Crystal & Symmetry & Case & Theory & Remark & Result & measured \\
\hline
orthorhombic Ti$_{2}$Mo$_{2}$CN & Cmmm, no. 65 & - & MACE-MPA-0 (machine-learned potential) & without LO-TO splitting & highest zone-center phonon frequency 585 cm-1 & - \\
rhombohedral HgPbO$_{3}$ & R32, no. 155 & (0001)-plane biaxial strain: +2% & GGA-PBEsol & - & volume 15 Å³/atom & - \\
In4Ga2As3Sb3 & Amm2 & at 3 GPa & GGA-PBEsol & - & volume 23 Å³/atom & - \\
SnGe2Te3 & I4/mmm & - & GGA-PBE & - & volume 29 Å³/atom & - \\
cubic LuYOsMg & F$\bar{4}$3m, no. 216 & +1.6% uniaxial deformation along [110], cell otherwise fixed & PET-OMat-S (machine-learned potential) & - & energy relative to the unstrained cell 2.117 meV/atom; uniaxial stress, positive in tension 1.945 GPa & - \\
tetragonal TaVO$_{5}$ & I4mm, no. 107 & - & CHGNet 0.3.0 (machine-learned potential) & - & volume 18 Å³/atom & TaVO5 (Pnma): volume 16.19 Å³/atom (diffraction) \\
Si7Ge4Sn3 & Cm & - & optB88-vdW & without LO-TO splitting & highest zone-center phonon frequency 453 cm-1 & - \\
tetragonal ordered RbTa$_{0.5}$Nb$_{0.5}$O$_{3}$ & P4/mmm, no. 123 & applied [110]–[001] shear of +1.8% & GGA-PBE & - & mean distance to the nearest neighbour 2.198 Å; shortest distance from Rb to its first shell of neighbours 2.853 Å; longest distance from Rb to its first shell of neighbours 2.902 Å & - \\
orthorhombic W$_{2}$MoSi$_{6}$ & C222, no. 21 & uniaxially strained by -1% along [001] & CHGNet 0.3.0 (machine-learned potential) & - & energy relative to the unstrained cell 0.369 meV/atom; uniaxial stress, positive in tension -1.016 GPa & - \\
Na6CuCrF12 & R-3 & - & PBE+U & - & lattice constant a 9.315 Å; lattice constant c 11.12 Å & - \\
PbZnS2 & R-3m & -4.5% biaxial strain in the (0001) plane & rev-vdW-DF2 & - & volume 24 Å³/atom & - \\
tetragonal ordered Sc$_{0.75}$In$_{0.25}$N & I4/mmm, no. 139 & - & GGA-PBEsol & - & volume 12 Å³/atom & - \\
trigonal Cd$_{5}$ZnTe$_{6}$ & P3m1, no. 156 & (11$\bar{2}$0)-plane biaxial strain: +2.25% & PBE0@PBE & - & calculated smallest direct gap 2.030 eV & - \\
rhombohedral ordered ZnTe$_{0.5}$Se$_{0.5}$ & R$\bar{3}$m, no. 166 & - & GGA-PBEsol & - & volume 21 Å³/atom & - \\
B2 NiSi & Pm-3m & - & GGA-PBE & - & density of states within about 0.2 eV of the Fermi level 0.325 states/eV per atom; mean Fermi velocity 6.823 10⁵ m/s; energy relative to the P213 structure 122.1 meV/atom & - \\
simple cubic Sb & - & - & GGA-PBE & - & density of states within about 0.2 eV of the Fermi level 0.503 states/eV per atom; mean Fermi velocity 15.58 10⁵ m/s & - \\
AgTlSe2 & I41/amd & - & PET-OMat-S (machine-learned potential) & - & formation energy -0.1 eV/atom & - \\
Pt & - & - & r²SCAN & - & density of states within about 0.2 eV of the Fermi level 1.772 states/eV per atom; mean Fermi velocity 4.293 10⁵ m/s; melting point 1532 K & melting point 2045 K (cubic) \\
MnFeNi6 & P4/mmm & - & GGA-PBEsol & doubtful: it includes the strain energy of another functional's geometry & formation energy -0.1 eV/atom & - \\
tetragonal Fe$_{6}$Co$_{6}$PtNi & P4mm, no. 99 & under 8 GPa & EAM (force field) & - & volume 11 Å³/atom & - \\
MgSnO3 & Pm-3m & - & LDA & - & volume 13 Å³/atom & - \\
orthorhombic Al$_{3}$B$_{5}$N$_{8}$ & Pmm2, no. 25 & - & LDA & doubtful: it includes the strain energy of another functional's geometry & formation energy -1.1 eV/atom & - \\
tetragonal Mn$_{2}$NiAg & P4/mmm, no. 123 & - & vdW-DF2 & - & net magnetic moment 2.1 μB/atom & - \\
monoclinic Fe$_{2}$Ni & C2/m, no. 12 & - & GGA-PBEsol & - & net magnetic moment 1.8 μB/atom & - \\
cubic BaTiO$_{3}$ & - & (001)-plane biaxial strain: -4.5% & GGA-PBEsol & without LO-TO splitting & highest zone-center phonon frequency 557 cm-1 & unstrained BaTiO3 (P4mm): highest zone-centre phonon 519 cm⁻¹ (polycrystal, Raman) \\
K2PdC2 & P-3m1 & -2.25% biaxial strain in the (10-10) plane & GGA-PBEsol & doubtful & mean electron effective mass 0.34 m_e & - \\
tetragonal NaSb & P4/mmm, no. 123 & using the NaBi cell parameters & GGA-PBEsol & without LO-TO splitting & highest zone-center phonon frequency 161 cm-1 & - \\
hexagonal TaWSe$_{4}$ & P$\bar{6}$m2, no. 187 & - & r²SCAN+rVV10 & - & density of states within about 0.2 eV of the Fermi level 0.411 states/eV per atom & - \\
orthorhombic ordered Hf$_{0.25}$Zr$_{0.5}$Ti$_{0.25}$N & Imma, no. 74 & 46% unlike-species pairs, Imma ordering & r²SCAN & doubtful: it includes the strain energy of another functional's geometry & energy relative to the Cmmm order -16.62 meV/atom & - \\
rhombohedral Cu$_{2}$HN & R3m, no. 160 & - & r²SCAN & - & density 6.147 g/cm³; mean distance to the nearest neighbour 1.515 Å; lattice constant a 3.598 Å; lattice constant c 10.27 Å; mean distance from the Cu site to its first shell of neighbours 2.366 Å & - \\
trigonal ordered SnS$_{1.4}$Se$_{0.6}$ & P3m1, no. 156 & 20% unlike-species pairs, P3m1 ordering & PBEsol0 & doubtful: it includes the strain energy of another functional's geometry & energy relative to the P3m1 order with 30% unlike pairs 0.128 meV/atom & - \\
hexagonal InMnO$_{3}$ & P6$_{3}$/mmc, no. 194 & ferromagnetic configuration & GGA-PBEsol & - & volume 11 Å³/atom & - \\